Simulation summary

compound; space group; case; theory; remark; result; experiment
NaYSeTe; #24; +0.8% equibiaxial strain in (001); DFT-r2SCAN; -; "lattice constant a 7.563 Å; lattice constant b 7.620 Å; lattice constant c 9.367 Å; density 3.918 g/cm³; mean distance to the nearest neighbour 2.836 Å; shortest distance from Te to its first shell of neighbours 2.974 Å"; -
Ba2NF; #166; -; DFT-r2SCAN; -; "lattice constant a 3.992 Å; lattice constant c 19.89 Å; density 5.582 g/cm³; mean distance to the nearest neighbour 2.797 Å"; -
ordered In0.5Al0.5As0.75Sb0.25; #160; uniaxial strain ∥ [1-100]: +2%; DFT-r2SCAN; -; "lattice constant a 4.296 Å; lattice constant c 41.67 Å; density 4.776 g/cm³; mean distance to the nearest neighbour 2.548 Å; shortest distance from As to its first shell of neighbours 2.449 Å; longest distance from As to its first shell of neighbours 2.640 Å"; -
4H-Ag; #194; +1% equibiaxial strain in (0001); DFT-r2SCAN; -; "lattice constant a 2.939 Å; lattice constant c 9.369 Å; density 10.23 g/cm³; mean distance to the nearest neighbour 2.892 Å; shortest distance from Ag to its first shell of neighbours 2.892 Å; longest distance from Ag to its first shell of neighbours 2.939 Å"; "unstrained Ag (Fm-3m): density = 10.5 g/cm³ (pure); unstrained Ag (P63/mmc): a = 2.886, c = 10 Å (diffraction)"
Mg3BN3; #123; -; DFT-r2SCAN; -; "lattice constant a 3.077 Å; lattice constant c 7.846 Å; density 2.810 g/cm³; mean distance to the nearest neighbour 1.749 Å; shortest distance from Mg to its first shell of neighbours 2.016 Å; longest distance from Mg to its first shell of neighbours 2.248 Å"; Mg3BN3 (tetragonal, high-pressure phase): density = 2.75 g/cm³
CuSiO3; Pmma; -; r²SCAN+D3(BJ); not the ground state; "lattice constant a 8.599 Å; lattice constant b 2.829 Å; lattice constant c 4.622 Å; density 4.124 g/cm³; mean distance to the nearest neighbour 1.683 Å; shortest distance from O to its first shell of neighbours 1.615 Å"; a = 8.774, b = 2.833, c = 4.636 Å (orthorhombic, CuGeO3 type, powder, standard setting, X-ray diffraction, on the paper's own axes)
BaCu2GeSe4; I222; -1.5% biaxial strain in the (001) plane; DFT-r2SCAN; -; "lattice constant a 6.430 Å; lattice constant b 7.551 Å; lattice constant c 8.477 Å; density 5.269 g/cm³; mean distance to the nearest neighbour 2.437 Å; shortest distance from Ge to its first shell of neighbours 2.372 Å"; unstrained BaCu2GeSe4 (trigonal, P31): density = 5.451 g/cm³ (from X-ray cell)
MoSbBi; I4/mmm; +1.5% biaxial strain in the (001) plane; r²SCAN+D3(BJ); -; "lattice constant a 3.279 Å; lattice constant c 28.28 Å; density 9.320 g/cm³; mean distance to the nearest neighbour 2.871 Å; shortest distance from Mo to its first shell of neighbours 2.668 Å; longest distance from Mo to its first shell of neighbours 3.279 Å"; -
Ga4AlSb5; I-4; -; DFT-HSE06; -; "lattice constant a 9.717 Å; lattice constant c 6.146 Å; density 5.235 g/cm³; mean distance to the nearest neighbour 2.660 Å"; -
Cs2AsBr5; #107; -; DFT-r2SCAN; -; "lattice constant a 8.080 Å; lattice constant c 9.875 Å; density 3.813 g/cm³; mean distance to the nearest neighbour 2.871 Å; mean distance from Cs to its 10 nearest neighbours 3.833 Å"; -
ordered Si0.5Ge0.5O2; #1; pressurized to 6 GPa; DFT-HSE06; -; "lattice constant a 4.712 Å; lattice constant b 7.155 Å; lattice constant c 7.200 Å; density 3.912 g/cm³; mean distance to the nearest neighbour 1.643 Å; shortest distance from Ge to its first shell of neighbours 1.719 Å"; -
La2TiNbGe2; #115; -1% equibiaxial strain in (001); DFT-r2SCAN; -; "lattice constant a 4.064 Å; lattice constant c 8.531 Å; density 6.646 g/cm³; mean distance to the nearest neighbour 2.848 Å; shortest distance from Nb to its first shell of neighbours 2.737 Å; longest distance from Nb to its first shell of neighbours 2.873 Å"; -